Simulation summary

## TaInS2Se2 [Pm, No. 6], sheet, N = 3 layers
vdW-DF-cx results
remark: doubtful: the gap is so narrow that the bands may be crossed or inverted
calculated E_g^dir: 0.069 eV

## C54-TiSi2, (001) surface plane, thickness t = 12.8 Å
PW91 results
calculated band-gap energy: 0.00 eV
experiment: bulk TiSi2 (Fddd): band gap 0 eV (a metal, no gap)

## SnSiC2 [P3m1, No. 156], neutral point defect V_Sn (site 3 of 3), calculated in a cell of 36 atoms
DFT (PBEsol) results
remark: doubtful: the moment doesn't fit the electron count, so bands are partly filled on this k-mesh
net magnetic moment of the simulation cell (spin only): 2.248 μ_B
largest on-site spin moment: 0.353 μ_B

## PdNiSi2 [P21/m], (010) surface, 10.2 Å film
DFT-LDA results
remark: doubtful: it includes the strain energy of another functional's geometry
E_surf: 1.90 J/m^2

## rock salt MnO [Fm-3m, No. 225]
WC results
remark: not the ground state
net magnetic moment μ: 2.26 μB per atom

## D022 Al3Ti [I4/mmm, No. 139], (100) surface plane, thickness t = 7.6 Å
DFT (PBE) results
N(E) within ~0.2 eV of E_F: 0.740 states/eV per atom

## KO3Cl, (010) film, ~8 Å thick
HSE06@PBE results
ionization potential (IP): 7.75 eV

## GeSc2SeTe3 [Imm2], (010) surface, 8.6 Å film
HSEsol results
electron affinity χ: 3.92 eV